Computed values

compound & symmetry & case & theory & remark & result & experiment \\
\hline
SnAg$_2$Au$_2$Sb & R3m & - & hybrid DFT (HSE06) & - & near-Fermi-level density of states (DOS, window half-width ≈ 0.2 eV) 0.333 states/eV per atom & - \\
Cu$_5$SbTe$_2$ & I4/mmm & - & DFT (LDA) & - & mean atomic volume 18.0 A^3/atom & - \\
Co$_4$Sc$_2$BCSi$_2$ & Amm2 & - & HISS & - & near-Fermi-level density of states (DOS, window half-width ≈ 0.4 eV) 0.213 states/eV per atom; Voigt–Reuss–Hill shear modulus 150.2 GPa; aggregate Young's modulus Y (VRH) 366.9 GPa; frequency of the highest optical mode at Γ in the computed cell 564.0 cm-1; VRH Poisson's ratio 0.222; longitudinal wave velocity of the polycrystalline aggregate 8.306 km/s & - \\
CuAsSe & Pnma & - & DFT (r2SCAN) & - & mean atomic volume 21.4 A^3/atom & CuAsSe (Pbcn): volume = 21.29 Å³/atom (diffraction) \\
LaAuPb & P63mc & - & DFT (r2SCAN) & - & Voigt–Reuss–Hill shear modulus 33.46 GPa; aggregate Young's modulus Y (VRH) 86.25 GPa; elastic stiffness coefficient c$_{11}$ 121.8 GPa; elastic stiffness coefficient c$_{12}$ 66.92 GPa; elastic stiffness coefficient c$_{13}$ 41.76 GPa; elastic stiffness coefficient c$_{33}$ 86.51 GPa & - \\
Zr$_2$NaSbTe$_2$ & R$\bar{3}$m & - & hybrid DFT (HSE06) & - & heat of formation -0.98 eV atom⁻¹ & - \\
AlGa$_3$PAs$_3$ & Pmm2 & - & DFT (r2SCAN) & - & mean atomic volume 22.2 A^3/atom & - \\
strontium chloride & Pnma & - & WC & doubtful: it includes the strain energy of another functional's geometry & heat of formation -2.56 eV atom⁻¹ & SrCl2 (cubic, Fm-3m): formation enthalpy = -828.9 kJ/mol, or -2.864 eV/atom (298 K) \\
CdSnGeZnO4 & Pm & +1.5% shear strain between [010] and [001] & hybrid DFT (HSE06) & - & calculated E$_g$ 1.68 eV & - \\
Sr$_2$BN$_2$H & R$\bar{3}$m & - & PET-MAD-S 1.6 (machine-learned potential) & without LO-TO splitting & maximum zone-center phonon frequency (no LO-TO splitting) 1721 cm-1 & - \\
In6P5As & P-4m2 & - & PET-OMAD-S (machine-learned potential) & - & min. optical phonon freq. at Γ (imag. as negative) 43.80 cm-1; lattice thermal conductivity at room temperature, averaged over x, y and z 30.46 W m⁻¹ K⁻¹; in-plane (⊥ c) lattice thermal conductivity at room temperature 33.92 W m⁻¹ K⁻¹; lattice thermal conductivity parallel to c (300 K) 23.54 W m⁻¹ K⁻¹; mean phonon thermal conductivity κ$_{ph}$ at room temperature, excluding phonon-isotope scattering 30.58 W m⁻¹ K⁻¹ & - \\
ZrNbMoCu & F-43m & - & hybrid DFT (HSE06) & - & compression modulus 169 GPa & - \\
NaLi2As & Fm-3m & - & MS2 & - & calculated E$_g$ 1.50 eV & - \\
Sn$_2$CdPb$_2$S$_5$ & R$\bar{3}$m & biaxially strained by -0.75% in the (0001) plane & r2SCAN+rVV10 & - & calculated E$_g$ 0.22 eV & - \\
GaAu$_6$Nb & P4/mmm & - & DFT (PBEsol) & - & near-Fermi-level density of states (DOS, window half-width ≈ 0.2 eV) 0.753 states/eV per atom; Voigt–Reuss–Hill shear modulus 11.74 GPa; aggregate Young's modulus Y (VRH) 34.39 GPa; elastic stiffness coefficient c$_{11}$ 173.8 GPa; elastic stiffness coefficient c$_{12}$ 152.7 GPa; elastic stiffness coefficient c$_{13}$ 161.3 GPa & - \\
AlGa$_2$BAs$_4$ & I$\bar{4}$2m & - & DFT (PBEsol) & doubtful & static dielectric constant ε$_0$ 13.9 & - \\
WZnN$_2$ & P6$_3$/mmc & biaxially strained by -1.5% in the (10$\bar{1}$0) plane & DFT (r2SCAN) & - & lattice parameter c 10.63 Å; mass per unit volume 11.88 g/cm3; mean nearest-neighbour (NN) spacing 2.119 Å; shortest center-to-vertex distance in the N coordination polyhedron 2.109 Å; longest N–neighbour distance in the first coordination sphere 2.182 Å; out-of-plane strain ε$_⊥$ for the (10$\bar{1}$0) orientation 0.920 % & - \\
SnZrScN & P$\bar{6}$m2 & - & DFT (PBEsol) & - & compression modulus 134 GPa & - \\
BaRuP & P4/nmm & - & mBEEF & - & near-Fermi-level density of states (DOS, window half-width ≈ 0.2 eV) 0.568 states/eV per atom & - \\
CsLiZnTe2 & I-4m2 & - & DFT (PBEsol) & - & effective mass of electrons 0.18 m0 & - \\
RbLiZnSe2 & I-4m2 & - & DFT (PBEsol) & - & static refractive index n(0) averaged over directions 2.296 & - \\
In$_4$TlBr$_3$I$_2$ & C2/m & - & DFT (PBEsol) & - & longitudinal wave velocity of the polycrystalline aggregate 2.066 km/s; aggregate shear-wave velocity V$_S$ 0.942 km/s; Debye temperature (elastic) 95.43 K & - \\
PbLaO$_2$Br & I4mm & - & DFT (PBEsol) & - & Debye temperature (elastic) 208.9 K & - \\
GaAgHf & P$\bar{6}$m2 & - & DFT (r2SCAN) & - & near-Fermi-level density of states (DOS, window half-width ≈ 0.4 eV) 0.504 states/eV per atom; frequency of the highest optical mode at Γ in the computed cell 220.0 cm-1 & - \\